Compound, Space group, Case, Theory, Remark, Result, measured
rhombohedral RuPdSi4 (ruthenium palladium silicide), "R-3m, no. 166", "v_{Ru}[0] center, cell size N_atoms = 24", DFT (PBE), -, electronic density of states near the Fermi level (within about 0.4 eV) 0.354 states/eV per atom, -
trigonal Ta-Nb-Mo compound Ta2Nb3Mo, "P-3m1, no. 164", -, rSCAN, doubtful: it includes the strain energy of another functional's geometry, enthalpy of formation 0.0 eV per atom, -
trigonal Pt-Cu compound PtCu2, "P-3m1, no. 164", "(11-20) surface plane, 5.4 Å slab", DFT (PBEsol), -, WF 4.8 eV, -
cubic Cu-Pt compound Cu3Pt, "Pm-3m, no. 221", -, RPBE, -, volume 13 Å^3/atom, -
MnFeNi, Pmmm, "(110) surface, 6.0 Å film", DFT (PBEsol), doubtful, WF 5.1 eV, -
Ti, Fm-3m, -, DFT (PBEsol), -, electronic density of states near the Fermi level (within about 0.2 eV) 1.653 states/eV per atom; mean magnitude of the group velocity on the Fermi surface 3.555 10⁵ m/s, -
rhombohedral TlNaF2 (thallium sodium fluoride), "R-3m, no. 166", "(11-20) surface plane, 5.2 Å slab", HSE06@PBE, -, E_vac − E_VBM 5.8 eV, -
Si2N2O, Cmc21, "(010) surface, 5.5 Å film", PET-OMat-S+D3(BJ) (machine-learned potential), -, surface energy per unit area 2.3 J m⁻², -
monoclinic Mg6Zn3CdO10 (magnesium zinc cadmium oxide), "Pm, no. 6", -, PBEsol+U, doubtful: it includes the strain energy of another functional's geometry, mixing enthalpy with respect to R-3m Mg3Zn2O5 and R-3m Mg3Cd2O5 13.62 meV/atom, -
beta-GaS, -, -, r2SCAN+D3(BJ), -, volume 21 Å^3/atom, volume 21.57 Å³/atom (diffraction)
PtTe, R-3m, "neutral Te-on-Pt antisite, 28-atom cell, Pt-rich", DFT (PBEsol), doubtful, formation energy 1.8 eV, -
GeSb2Se4, R-3m, "(11-20) surface, 5.8 Å film", DFT (PBEsol), -, WF 5.1 eV, -
tetragonal Ru-Fe-Ni compound RuFe2Ni, "P4/mmm, no. 123", -, DFT (r2SCAN), -, electronic density of states near the Fermi level (within about 0.2 eV) 0.945 states/eV per atom; mean magnitude of the group velocity on the Fermi surface 2.475 10⁵ m/s; spin polarization P close to the Fermi level -48.61 %; largest local magnetic moment (spin contribution) 3.221 μ_B, -
Ga2AlAsSb2, Imm2, "(100) surface, 6.4 Å film", HSE06@PBE, -, computed energy gap 0.6 eV, -
orthorhombic Mo1 Rb4 S2 Se2, "Cmm2, no. 35", -, DFT (PBE), doubtful, electron effective mass m* 1.02 m₀, -
orthorhombic NbMo3S8 (niobium molybdenum sulfide), "Imm2, no. 44", "N_{S} center (site 4 of 4), 3.12% N doping", DFT (r2SCAN), "doubtful: the average over energy may be far from the value at the Fermi level itself, and can even change the other way", electronic density of states near the Fermi level (within about 0.4 eV) 0.230 states/eV per atom, -
monoclinic Al1 Ge3 Si4 Ti4, "C2, no. 5", -, PET-OMat-S (machine-learned potential), -, volume 15 Å^3/atom, -
D022 TaAl3, "I4/mmm, no. 139", "(100) surface plane, 7.7 Å slab", DFT (PBE), -, WF 4.4 eV, "TaAl3 (phase not stated): work function 3 eV (1500 K, approximate)"
hexagonal AuScO2 (gold scandium oxide), "P63/mmc, no. 194", "(10-10) surface plane, 13.9 Å slab", DFT-LDA, -, E_vac − E_VBM 5.5 eV, -
orthorhombic Ge1 Ni1 Pd1 Si1, "Pmc21, no. 26", "(010) surface plane, 5.9 Å slab", PET-OMat-S (machine-learned potential), -, surface energy per unit area 1.3 J m⁻², -
tetragonal C1 Ge2 O2, "I-4m2, no. 119", "F_{O} center, 1 in every 10, with -0.5% equibiaxial strain parallel to (001) in the ordered crystal's frame", DFT-LDA, doubtful: it includes the strain energy of another functional's geometry, substitutional energy 0.7 eV, -
triclinic Ge2 Mg1 N8 Si2 Sn3, "P1, no. 1", -, SevenNet-0 (machine-learned potential), doubtful: the cell and its end members may not have kept one structure, mixing enthalpy with respect to Pc Mg2GeSiN4 and Pc Sn2GeSiN4 47.33 meV/atom, -
monoclinic Cd6 S3 Se2 Te1, "Cm, no. 8", "v_{Se}[0] center (site 1 of 2), cell size N_atoms = 36", DFT (r2SCAN), -, average outward displacement of the defect's nearest neighbors -0.316 Å; largest displacement of a host atom 0.690 Å, -
orthorhombic La-Co-Al compound LaCoAl4, "Pmma, no. 51", "(001) surface plane, 20.8 Å slab", DFT (PBE), doubtful: it includes the strain energy of another functional's geometry, surface energy per unit area 1.1 J m⁻², -